Fe₃CoPt₄Ni₄ (space group Pmm2) | DFT (r2SCAN) (remark: doubtful: it includes the strain energy of another functional's geometry) | formation energy: -0.22 eV per atom
H₂Hg₂SiO₅ (space group Imm2) | MACE-MPA-0 (machine-learned potential) (remark: doubtful: it relaxed to a cell whose proportions differ from the given one's by over 8%) | formation energy: -1.35 eV per atom
alpha-LiAlO2 (space group R-3m), -1% uniaxial strain along [0001] | RPBE | volume: 8.4 Å³ per atom; vs measured: unstrained LiAlO2 (P41212): volume = 10.43 Å³/atom (345 K, diffraction)
ordered NaTa₀.₅Nb₀.₅O₃ (space group Pmm2), P = 12 GPa | DFT (PBEsol) | volume: 11.6 Å³ per atom
ordered W₀.₆Mo₀.₄Si₂ (space group C2/m), uniaxial [010] strain of +1% | DFT (PBEsol) | lattice constant a: 12.36 Å | lattice constant b: 3.232 Å | lattice constant c: 10.09 Å | density: 8.446 g/cm³ | mean distance to the nearest neighbour: 2.590 Å | shortest distance from W to its first shell of neighbours: 2.611 Å
BiNb₂SbS₄ (space group P3̄m1), +1% equibiaxial strain in (0001), other strain components zero | DFT (PBEsol) (remark: doubtful) | density of states within about 0.2 eV of the Fermi level: 0.236 states/eV per atom
Cs₃YBr₆ (space group Fm3̄m), P = 6 GPa | rSCAN | electron effective mass: 0.71 electron masses
ordered PtS₀.₂₅Se₁.₂₅Te₀.₅ (space group P3m1) | PBE+D3(BJ) | density of states within about 0.4 eV of the Fermi level: 0.301 states/eV per atom
SiGe (space group Ama2), -2% uniaxial strain along [010] | Tersoff (force field) | lowest optical phonon at the zone centre (negative if imaginary): 125.4 cm⁻¹
MnFe₂Ni₉ (space group Cmmm), P = 9 GPa | DFT (PBEsol) | volume: 10.3 Å³ per atom
ordered RuGe₀.₂₅Si₀.₇₅ (space group R3) | DFT (PBE) | density: 8.552 g/cm³ | mean distance to the nearest neighbour: 2.411 Å | lattice constant a: 6.724 Å | lattice constant c: 8.348 Å | mean distance from the Ru site to its 13 nearest neighbours: 2.733 Å
cubic zinc monoselenide, (001) in-plane biaxial strain of +1% | DFT (PBE) (remark: doubtful) | static dielectric constant: 11.1; vs measured: unstrained ZnSe (F-43m): static permittivity = 9.1 (unclamped)
SbVS₄ (space group P3m1) | SCAN | density of states within about 0.2 eV of the Fermi level: 0.525 states/eV per atom | spin polarisation near the Fermi level: 44.82 % | largest spin moment on one atom: 1.347 μB
TaW₃S₈ (space group Cm), (100) in-plane biaxial strain of +2% | DFT (PBE) | computed band gap: 0.00 eV
InGaAlP₃ (space group Imm2) | optB88-vdW (remark: doubtful: it includes the strain energy of another functional's geometry) | formation energy: -0.44 eV per atom
W4CoAg (space group R-3m), on the lattice of W4CoCu | DFT (PBEsol) | magnetic moment: 0.08 μB per atom
HfSeN₂S (space group I4̄m2) | DFT-LDA | volume: 15.1 Å³ per atom
γ-TiCu (space group P4/nmm), P = 10 GPa | PET-MAD-S 1.6 (machine-learned potential) | volume: 13.2 Å³ per atom; vs measured: TiCu (P4/nmm) at ambient pressure: volume = 14.22 Å³/atom (diffraction)
TaSnSi8C10 (space group R3m) | PET-MAD-S 1.6 (machine-learned potential) | lowest optical phonon at the zone centre (negative if imaginary): 52.99 cm⁻¹
ordered InGa₀.₅Al₀.₅S₃ (space group Cm) | DFT (PBEsol) | electron effective mass: 0.17 electron masses
anatase TiO2 (space group I41/amd) | PET-OMat-S+D3(BJ) (machine-learned potential) (remark: without LO-TO splitting) | highest zone-center phonon: 620 cm⁻¹; vs measured: highest zone-centre phonon = 639 cm⁻¹ (anatase, powder, Raman)
Ti₃Mo₃Al₂C₄ (space group P3̄m1), P = 12 GPa | DFT (PBEsol) (remark: doubtful: the average over energy may be far from the value at the Fermi level itself, and can even change the other way) | density of states within about 0.4 eV of the Fermi level: 0.419 states/eV per atom
ordered W₀.₅Mo₀.₅ (space group Cmme), (010) in-plane biaxial strain of +2% | DFT (PBEsol) | density of states within about 0.2 eV of the Fermi level: 0.572 states/eV per atom | mean Fermi velocity: 7.137 10⁵ m/s | energy relative to the unstrained cell: 18.41 meV/atom | mean in-plane stress, positive in tension: 9.208 GPa
AlBN₂ (space group P3m1), uniaxial [112̄0] strain of -2% | PET-MAD-S 1.6 (machine-learned potential) | energy relative to the unstrained cell: 3.779 meV/atom | uniaxial stress, positive in tension: -7.320 GPa
Li₂GeMoO₆ (space group R3̄), P = 6 GPa | HSE06@PBE | computed smallest direct gap: 4.404 eV
Sn3SiO8 (space group R-3) | DFT (PBEsol) | formation energy: -1.87 eV per atom
AgZr₂ (space group I4/mmm) | DFT (PBE) | density: 7.480 g/cm³ | mean distance to the nearest neighbour: 3.042 Å | lattice constant a: 3.256 Å | lattice constant c: 12.16 Å | shortest distance from Ag to another atom: 3.042 Å; vs measured: a = 3.253 Å (C11b)
NiSnO₂Cl₂, ultrathin sheet, -0.75% uniaxial strain along the shortest lattice vector | revPBE | computed band gap: 0.00 eV
ordered Si₀.₅Ge₀.₁₂₅Sn₀.₃₇₅ (space group P2) | DFT (PBEsol) | formation energy: 0.13 eV per atom
spinel GeFe₂O₄, spin polarization neglected | r2SCAN+rVV10 (remark: doubtful: it includes the strain energy of another functional's geometry) | energy relative to the ferromagnetic start: 1278 meV per Fe atom
La₄P₂Se₃ (space group P6̄m2), at the lattice parameters of La₄P₂S₃ | DFT (PBE) | mean distance to the nearest neighbour: 2.884 Å | mean distance from the Se site to its 4 nearest neighbours: 2.814 Å
ordered W₀.₂₅Mo₀.₇₅SeTe (space group Pm), (001) in-plane biaxial strain of +2.25% | rev-vdW-DF2 | lattice constant a: 6.050 Å | lattice constant b: 3.497 Å | lattice constant c: 13.48 Å | density: 7.561 g/cm³ | mean distance to the nearest neighbour: 2.620 Å | shortest distance from W to its first shell of neighbours: 2.561 Å